DFT results

When Heusler Ni2VSn in Fm-3m is calculated with rev-vdW-DF2, the spin moment of V is 0.98 μB.

When shcherbinaite (vanadium(V) oxide) (on the r2SCAN+rVV10 structure) is calculated with DD-r2SCANH, the computed least direct gap is 4.09 eV. Measurements on V2O5 (Pmmn) find a smallest direct gap of 2.3 eV (powder, diffuse reflectance).

We ran PBEsol on Sr₂SnSe₅ in P2₁2₁2 and found that its lattice constant a is 12.041 Å and its lattice constant c is 8.531 Å. Experiment gives it a = 12.028, b = 16.541, c = 8.611 Å (293 K, diffraction, on the paper's own axes).

When Cs2NaBiCl6 in Fm-3m is calculated with r²SCAN, the lattice constant a is 10.869 Å. As measured, it has a = 10.839 Å (cubic double perovskite, single crystal, 300 K, X-ray diffraction).

When orthorhombic ytterbium ferrite is calculated with HSEsol, the computed band gap is 3.54 eV. As measured, YbFeO3 (Pnma) has an optical gap of 2.1 eV (orthorhombic).

When NaCl-type lutetium nitride is calculated with B3LYP, the volume is 13.8 Å³ per atom. In experiments on it, the volume is 13.53 Å³/atom (diffraction).

We ran BLYP on lanthanum nickel carbide in Amm2 and found that its energy of formation is -0.27 eV per atom.

When hcp holmium in P6₃/mmc is calculated with OFR2, the elastic constant C33 is 90.4 GPa, the elastic constant C44 is 28.8 GPa and the elastic constant C66 is 29.9 GPa. In the lab, it shows a C33 of 80.15 GPa (α, hcp, single crystal, 300 K, adiabatic) and a C44 of 26.1 GPa (hcp, 300 K).

We ran BEEF-vdW on LaV₂Al₂₀ in Fd3̄m and found that its longitudinal speed of sound is 7.23 km/s, its transverse speed of sound is 4.32 km/s and its Debye temperature is 556 K. Measurements on LaV2Al20 (Fd-3m) find a Debye temperature of 430 K (CeCr2Al20-type cubic, powder, calorimetric, heat capacity).

We ran PET-MAD (a learned potential that was trained on r2SCAN), at its own relaxed structure and not DFT's on Zr₅Sn₃ in P6₃/mcm and found that its volume is 22.8 Å³ per atom.

We ran PBEsol on Ca₁₀Ge₁₆B₆O₅₁ in Pba2 and found that its energy of formation is -2.31 eV per atom.

When Sm2Mn3Sb4S12 in C2/m is calculated with PBEsol (remark: in its own antiferromagnetic order; 4f moments left out), the net moment is 0.00 μB per atom.

When wurtzite cadmium selenide in P6₃mc (on the r2SCAN+rVV10 structure) is calculated with G0W0 from r2SCAN, the computed band gap is 1.82 eV. Experimentally, it has a band gap of 1.74 eV (hexagonal).

We ran LDA on indium vanadate-III and found that its bulk modulus is 86 GPa. In experiments on it, the bulk modulus is 69 GPa (CrVO4-type).

We ran B3LYP on Ag₂MoI₄O₁₄ in C2/c and found that its computed band gap is 3.79 eV.

When hcp rhenium in P6₃/mmc is calculated with HSE06, the elastic constant C33 is 759 GPa, the elastic constant C44 is 149 GPa and the elastic constant C66 is 213 GPa. In experiments on it, the C33 is 717 GPa (hexagonal, single crystal, 293 K, ultrasonic), the C44 is 168.5 GPa (hexagonal, single crystal, 293 K, ultrasonic) and the C66 is 171.4 GPa (hexagonal, single crystal, 298 K).

When Cs₂Sb in Pnma is calculated with r2SCAN+D3, the lattice constant a is 16.134 Å, the lattice constant b is 6.374 Å and the lattice constant c is 11.164 Å. In experiments on it, a = 15.985, b = 6.319, c = 10.995 Å (diffraction, on the paper's own axes).

When NaCeP₂Se₆ in P2₁/c is calculated with HSE06+D3, the spin moment of Ce is 0.99 μB.

When violet tungsten oxide in P2/m is calculated with MS2, the energy of formation is -2.12 eV per atom. Experiment gives W18O49 (P2/m) a formation enthalpy of -2.13 eV/atom (monoclinic).

When cotunnite (lead(II) chloride) in Pnma (on the r2SCAN+rVV10 structure) is calculated with PBE0, the computed least direct gap is 5.66 eV. As measured, it has a band gap of 4.86 eV (probably a direct gap, at an unstated temperature, from optical spectra, on microcrystals embedded in NaCl).

When beryllium sulfate in I4̄ is calculated with BEEF-vdW, the volume is 12.1 Å³ per atom. Experiment gives BeSO4 (I-4) a volume of 11.59 Å³/atom (diffraction).

We ran B3LYP on Rb₅Li₆B₁₁O₂₂ in C2 and found that its lattice constant a is 11.814 Å, its lattice constant b is 7.133 Å, its lattice constant c is 14.028 Å and its cell angle β is 108.06 degrees.

When orthorhombic calcium stannate is calculated with BEEF-vdW, the lattice constant a is 5.762 Å, the lattice constant b is 8.019 Å and the lattice constant c is 5.595 Å. Experimentally, CaSnO3 (Pnma) has a = 3.93 Å (perovskite, cubic perovskite cell, on the paper's own axes).

We ran vdW-DF-cx on potassium blue bronze (K₃Mo₁₀O₃₀) and found that its longitudinal speed of sound is 4.72 km/s, its transverse speed of sound is 2.85 km/s and its Debye temperature is 348 K. In experiments on K0.30MoO3 (alloy, C2/m), the Debye temperature is 320 K (calorimetric, low-temperature specific heat).

When tetragonal strontium carbide in I4/mmm is calculated with revPBE, the energy of formation is 0.00 eV per atom. As measured, it has a formation enthalpy of -84.5 kJ/mol (tetragonal, 298 K).

We ran vdW-DF2 on perovskite europium manganite and found that its energy of formation is -2.73 eV per atom.

When α-SnO in P4/nmm is calculated with PBE, the lattice constant a is 3.867 Å and the lattice constant c is 5.078 Å. Measurements on it find a = 3.849, c = 4.894 Å (296 K, diffraction).

When uraninite (urania) (on the r2SCAN+U structure) is calculated with r2SCAN0, the computed least direct gap is 3.79 eV. In experiments on it, the band gap is 2.0 eV (fluorite).

We ran vdW-DF-cx on gallium antimonide and found that its lattice constant a is 6.131 Å. In the lab, it shows a = 6.094 Å (300 K).

When orthorhombic CuFe₂S₃ is calculated with LAK, the energy of formation is -0.64 eV per atom.

We ran PBE+D3 on Co₃Al₂Si₃O₁₂ garnet (remark: D3 may have made this false) and found that its isotropic shear modulus is 86.4 GPa, its isotropic Young's modulus is 222 GPa, its isotropic Poisson's ratio is 0.287, its elastic constant C11 is 293 GPa, its elastic constant C12 is 114 GPa and its elastic constant C13 is 114 GPa.

When rock-salt barium telluride in Fm3̄m is calculated with r²SCAN, the energy of formation is -2.12 eV per atom. Experimentally, BaTe (Fm-3m) has a formation enthalpy of -64.4 kcal/mol (298 K).